Simulation summary

crystal & space group & system & theory & remark & result & experiment \\
\hline
Sb2Se3 & - & antimony-site germanium (6-fold site) in a sheet, doped with 12.5% germanium & DFT-r2SCAN & doubtful & ionization energy 5.19 eV & - \\
PdK2C2 & P-3m1 & neutral native carbon interstitial, 30 atoms per supercell & HSE06@PBE & doubtful & calculated width of the largest electronic gap close to E_F 0.897 eV & PdK2C2 (P-3m1): optical gap 2.55 eV (at the absorption edge's inflection point, at an unstated temperature, by diffuse reflectance, on a powder) \\
InScYN3 & P3m1 & - & PET-OMAD-S (machine-learned potential) & - & lowest ω_opt(Γ) (< 0 if imaginary) 106.5 cm-1 & - \\
ordered In0.75Ga0.25As & P-43m & neutral indium-on-arsenic antisite defect, 32-atom supercell, referenced to the pure elements & MACE-MPA-0 (machine-learned potential) & - & formation energy 1.47 eV & - \\
TiMoSi & Ima2 & Ta substituting for Mo, 25% Ta & r²SCAN+rVV10 & - & DOS within ~0.4 eV of E_F 0.659 states/eV per atom & - \\
MoHfN2 & P-6m2 & neutral hafnium-on-molybdenum antisite defect, 36 atoms per supercell & revPBE & - & DOS within ~0.4 eV of E_F 0.471 states/eV per atom & - \\
NaCl-type NaH & - & - & DFT-PBEsol & - & longitudinal wave velocity of the polycrystalline aggregate 5.949 km s⁻¹; transverse wave speed c_T in a polycrystalline solid 3.751 km s⁻¹; θ_D from the mean sound velocity 513.1 K & - \\
ordered PtAl0.25Ga1.75 & P-43m & gallium-site silicon (site 2 of 3), substitution level 1/28 & DFT-PBEsol & doubtful & DOS within ~0.4 eV of E_F 0.337 states/eV per atom & - \\
NiPt2Co & Pmmm & (110) surface plane, film thickness 8.6 Å & BLYP & - & DOS within ~0.2 eV of E_F 1.198 states/eV per atom; DOS spin polarization near E_F -59.49 %; highest spin magnetic moment among all atomic sites 1.920 Bohr magnetons & - \\
MoTe2 & - & 2D form & DFT-PBEsol & - & EA 3.71 eV & - \\
ordered Ge0.25Si0.75O2 & P2/m & neutral oxygen-site vacancy (site 2 of 4), 48-atom supercell, referenced to the pure elements & DFT-r2SCAN & - & formation energy 4.74 eV & - \\
In4Sb3P & P-43m & - & DFT (LDA) & doubtful & polycrystalline Poisson's ratio ν (Hill average) 0.332; estimated Vickers hardness (empirical correlation) 2.908 GPa; longitudinal wave velocity of the polycrystalline aggregate 3.678 km s⁻¹; transverse wave speed c_T in a polycrystalline solid 1.845 km s⁻¹; θ_D from the mean sound velocity 195.3 K & - \\
MoTiPdS6 & Cm & 2D form, 3-layer slab & PBE+D3(BJ) & doubtful & WF 5.62 eV & - \\
CdZn2Hg3S3Se3 & P31m & - & r²SCAN+rVV10 & doubtful: it includes the strain energy of another functional's geometry & heat of formation -0.53 eV per atom & - \\
CdMg3Te4 & Pm & - & r²SCAN+D3(BJ) & - & average volume per atom 33.6 Å^3/atom & - \\
Al5In2AsP6 & Cm & - & DFT-PBEsol & doubtful & m_e* 0.33 m₀ & - \\
ZnCuYP2 & P3m1 & yttrium-site hafnium, substitution level 1/6 & HSEsol & doubtful & total spin moment m_s of the cell 0.493 Bohr magnetons; highest spin magnetic moment among all atomic sites 0.075 Bohr magnetons & - \\
ordered Zn0.25Cd0.75Se & I-42m & 2D form, 1 monolayer & PBE+D3(BJ) & - & EA 4.04 eV & - \\
MoSTe & R3m & - & HSE06@PBE & - & calculated electronic band gap 0.72 eV & - \\
ordered GaTe0.25Se0.25S0.5 & P3m1 & selenium-site bismuth, substitution level 1/4 & PBE+D3(BJ) & - & lattice parameter along the a axis 3.771 Å; lattice parameter c 16.07 Å; mean dopant–neighbour distance over the 3 closest atoms 2.739 Å; relative change in volume per atom 1.175 % & - \\
ordered CaSe0.5S0.5 & P4/mmm & - & DFT-PBE & - & Voigt–Reuss–Hill shear modulus 35.35 GPa; VRH-averaged elastic modulus E 86.46 GPa; polycrystalline Poisson's ratio ν (Hill average) 0.223; longitudinal wave velocity of the polycrystalline aggregate 5.586 km s⁻¹; transverse wave speed c_T in a polycrystalline solid 3.336 km s⁻¹; θ_D from the mean sound velocity 376.0 K & - \\
MgCaC4 & Cm & (010) surface plane, film thickness 3.7 Å & PET-OMAD-S (machine-learned potential) & - & γ_surf 0.29 J m-2 & - \\
MgZnSe2 & R3m & (11-20) surface, 8.2 Å film & PBEsol+D3 & - & ionization energy 6.02 eV & - \\
tetragonal WO3 & P4/ncc & - & PET-OMAD-S (machine-learned potential) & - & average volume per atom 13.7 Å^3/atom & volume 13.74 Å³/atom (diffraction) \\
Zr2CN & R-3m & zirconium-site niobium, substitution level 1/14 & DFT-PBEsol & - & DOS within ~0.4 eV of E_F 0.261 states/eV per atom & - \\
CoCu2 & I4/mmm & (001) surface, 5.6 Å film & RPBE & - & calculated electronic band gap 0.00 eV & - \\
Ti3Co2NiGe3 & Amm2 & - & vdW-DF-cx & doubtful: it includes the strain energy of another functional's geometry & heat of formation -0.63 eV per atom & - \\
ZnAs & Pbca & (010) surface plane, film thickness 11.0 Å & MACE-MPA-0 (machine-learned potential) & - & γ_surf 0.50 J m-2 & - \\
bcc K & - & (111) surface plane, film thickness 12.0 Å & DFT-r2SCAN & doubtful & DOS within ~0.2 eV of E_F 0.838 states/eV per atom & - \\
Ag & - & slab cut parallel to the (001) plane, thickness ≈ 12 Å, Au substituted for the outermost Ag & DFT-PBE & - & WF 5.03 eV & - \\
MoW2Si6 & C222 & - & PET-OMAD-S (machine-learned potential) & - & heat of formation -0.45 eV per atom & - \\
Pb2TiNbO6 & P4/mmm & N substituting for O (next to 1 Nb and 1 Ti), 1 in 18 & DFT-PBEsol & doubtful & substitution energy E_sub 2.72 eV & - \\